1. hexagonal La2O3 in P-3m1: PBEsol a 3.906 Å, cell parameter along the c axis 6.040 Å, mass per unit volume 6.779 g/cm^3, mean distance to the closest neighbouring atom 2.419 Å, shortest nearest-neighbor distance 2.349 Å; vs measured: a = 3.939, c = 6.128 Å (A-type), density 6.57 g/cm³ (hexagonal La2O3 type, X-ray density from lattice constants, X-ray diffraction)
2. orthorhombic Mo2C, boron-on-carbon substitution, 12.5% B-doped: PBEsol a 4.710 Å, unit-cell parameter b 6.021 Å, cell parameter along the c axis 5.198 Å, mean dopant–neighbour distance over the 6 closest atoms 2.135 Å, relative change in mean atomic volume 0.538 %
3. cubic Nb3Sn, arsenic-on-tin substitution, 25% As-doped: PBEsol a 5.215 Å, mean dopant–neighbour distance over the 12 closest atoms 2.844 Å, relative change in mean atomic volume -2.298 %
4. ScPO4 in I-4, Zn substituting for Sc, 1 in 4: PBE a 5.538 Å, cell parameter along the c axis 7.974 Å, mean dopant–neighbour distance over the 4 closest atoms 1.932 Å, relative change in mean atomic volume -7.686 %
5. Co3 Fe4 Ni1 in I4/mmm, No. 139: PBE a 4.035 Å, cell parameter along the c axis 11.33 Å
6. Sb2SSeTe in R3m: PBE+D3(BJ) a 4.061 Å, cell parameter along the c axis 28.33 Å
7. Ag1 Al3 in Cmmm, No. 65, lead-on-aluminum substitution (next to 4 Ag and 8 Al), site fraction 1/24: PBEsol a 5.719 Å, unit-cell parameter b 8.076 Å, cell parameter along the c axis 2.899 Å, mean dopant–neighbour distance over the 12 closest atoms 2.988 Å, relative change in mean atomic volume 2.770 %
8. Mg5 O6 Zn1 in C2/m, No. 12, phosphorus-on-oxygen substitution (next to 6 Mg), site fraction 1/12: PBE a 16.24 Å, unit-cell parameter b 3.084 Å, cell parameter along the c axis 5.362 Å, mean dopant–neighbour distance over the 6 closest atoms 2.364 Å, relative change in mean atomic volume 9.032 %
9. InGaTe2 in P4/mmm, Pb substituting for In, 12.5% Pb: r2SCAN a 4.316 Å, cell parameter along the c axis 6.066 Å, mean dopant–neighbour distance over the 6 closest atoms 3.115 Å, relative change in mean atomic volume 1.001 %
10. Ag1 As2 Cu1 S2 in Pmn2_1, No. 31: PBE a 3.886 Å, unit-cell parameter b 11.88 Å, cell parameter along the c axis 5.692 Å, mass per unit volume 4.871 g/cm^3, mean distance to the closest neighbouring atom 2.325 Å, shortest nearest-neighbor distance 2.251 Å
11. ordered Ge0.5Si0.5O2 in Cmmm, No. 65, gallium-on-germanium substitution, site fraction 1/4: PBEsol a 6.070 Å, unit-cell parameter b 6.182 Å, cell parameter along the c axis 2.791 Å, mean dopant–neighbour distance over the 6 closest atoms 1.934 Å, relative change in mean atomic volume 1.209 %
12. AuCu3-type ScPd3, silicon-on-palladium substitution, site fraction 1/24: PBEsol a 3.937 Å, mean dopant–neighbour distance over the 12 closest atoms 2.758 Å, relative change in mean atomic volume -0.526 %
13. NbNi2Al in Fm-3m: r2SCAN a 5.945 Å, mass per unit volume 7.502 g/cm^3, mean distance to the closest neighbouring atom 2.574 Å, shortest nearest-neighbor distance 2.574 Å; vs measured: a = 5.976 Å (experimental value quoted from da Rocha et al.)
14. Ti3NbCN3 in R3m, O substituting for N (site 2 of 3), 16.7% O: PBE a 3.056 Å, cell parameter along the c axis 30.00 Å, mean dopant–neighbour distance over the 6 closest atoms 2.217 Å, relative change in mean atomic volume 0.607 %
15. O5 V2 in Pnma, No. 62, chlorine-on-oxygen substitution (site 2 of 4), site fraction 1/20: PBE a 8.363 Å, unit-cell parameter b 6.514 Å, cell parameter along the c axis 7.868 Å, mean shortest interatomic distance from the doping site 2.218 Å, relative change in mean atomic volume -1.313 %
16. 4H-Ge in P63/mmc, P substituting for Ge (site 1 of 2), 3.12% P: PBE a 4.085 Å, cell parameter along the c axis 13.28 Å, mean dopant–neighbour distance over the 4 closest atoms 2.476 Å, relative change in mean atomic volume 0.095 %
17. Bi1 Cu3 Sn2 in P-3m1, No. 164, lead-on-bismuth substitution, site fraction 1/6: PBE a 4.270 Å, cell parameter along the c axis 15.41 Å, mean dopant–neighbour distance over the 6 closest atoms 2.816 Å, relative change in mean atomic volume -0.081 %
18. ordered Hf0.5Ti0.5O2 in Pc, No. 7: PBE a 4.983 Å, unit-cell parameter b 4.995 Å, cell parameter along the c axis 5.383 Å, mass per unit volume 7.245 g/cm^3, mean distance to the closest neighbouring atom 1.923 Å, angle between the a and c axes of the conventional cell 96.56 degrees; vs measured: Hf0.5Ti0.5O2 (Pbcn): density 7.21 g/cm³
19. B4 N3 P1 in Cm, No. 8: PBEsol a 5.968 Å, unit-cell parameter b 2.571 Å, cell parameter along the c axis 9.253 Å, mass per unit volume 2.722 g/cm^3, mean distance to the closest neighbouring atom 1.521 Å, angle between the a and c axes of the conventional cell 92.62 degrees
20. Ge1 N4 Si1 Zn2 in P2_1, No. 4: r2SCAN a 5.346 Å, unit-cell parameter b 5.101 Å, cell parameter along the c axis 6.350 Å, mass per unit volume 5.515 g/cm^3, mean distance to the closest neighbouring atom 1.840 Å, angle between the a and c axes of the conventional cell 90.26 degrees
21. As2 In3 Sb1 in P3m1, No. 156, tin-on-antimony substitution, site fraction 1/4: r2SCAN a 4.402 Å, cell parameter along the c axis 10.97 Å, mean dopant–neighbour distance over the 4 closest atoms 2.783 Å, relative change in mean atomic volume -0.129 %
22. Ga5As4Bi in Cm, Se substituting for As (site 2 of 2), 1 in 12: PBEsol a 7.092 Å, unit-cell parameter b 20.60 Å, cell parameter along the c axis 4.113 Å, mean dopant–neighbour distance over the 4 closest atoms 2.577 Å, relative change in mean atomic volume 1.336 %
23. 2H-WSe2, sulfur-on-selenium substitution, site fraction 1/16: PBE+D3(BJ) a 3.272 Å, cell parameter along the c axis 12.76 Å, mean dopant–neighbour distance over the 3 closest atoms 2.411 Å, relative change in mean atomic volume -0.717 %
24. rock-salt InN in Fm-3m, No. 225, phosphorus-on-nitrogen substitution, site fraction 1/16: PBEsol a 4.700 Å, mean dopant–neighbour distance over the 6 closest atoms 2.495 Å, relative change in mean atomic volume 3.889 %
25. B2 RuAl in Pm-3m, No. 221: LDA a 2.955 Å, mass per unit volume 8.243 g/cm^3, mean distance to the closest neighbouring atom 2.559 Å, shortest nearest-neighbor distance 2.559 Å; vs measured: a = 2.992 Å (diffraction), density 7.87 g/cm³ (CsCl type (B2), theoretical density)
26. Co, (110) surface slab, roughly 9 angstroms thick: PBEsol a 2.447 Å, unit-cell parameter b 3.460 Å, mean distance to the closest neighbouring atom 2.357 Å, height difference Δz between the highest and lowest atoms 7.122 Å
27. ordered MgS0.5Se0.5 in P4/mmm, No. 123: r2SCAN a 3.773 Å, cell parameter along the c axis 5.330 Å, mass per unit volume 3.494 g/cm^3, mean distance to the closest neighbouring atom 2.665 Å, shortest nearest-neighbor distance 2.665 Å
28. As1 Ga2 N1 in R3m, No. 160, tellurium-on-arsenic substitution, 25% Te-doped: PBEsol a 3.646 Å, cell parameter along the c axis 18.26 Å, mean dopant–neighbour distance over the 4 closest atoms 2.562 Å, relative change in mean atomic volume 5.086 %
29. InGaAlAs3 in P3m1: r2SCAN a 4.109 Å, cell parameter along the c axis 10.10 Å
30. N3 Sc2 Y1 in C2/m, No. 12: PBEsol a 5.656 Å, unit-cell parameter b 9.777 Å, cell parameter along the c axis 3.250 Å
31. Hf1 N2 Nb1 in P-3m1, No. 164, tungsten-on-niobium substitution, site fraction 1/8: LDA a 3.009 Å, cell parameter along the c axis 10.86 Å, mean dopant–neighbour distance over the 6 closest atoms 2.160 Å, relative change in mean atomic volume -0.380 %
32. Si3As4 in P-43m: LDA a 5.253 Å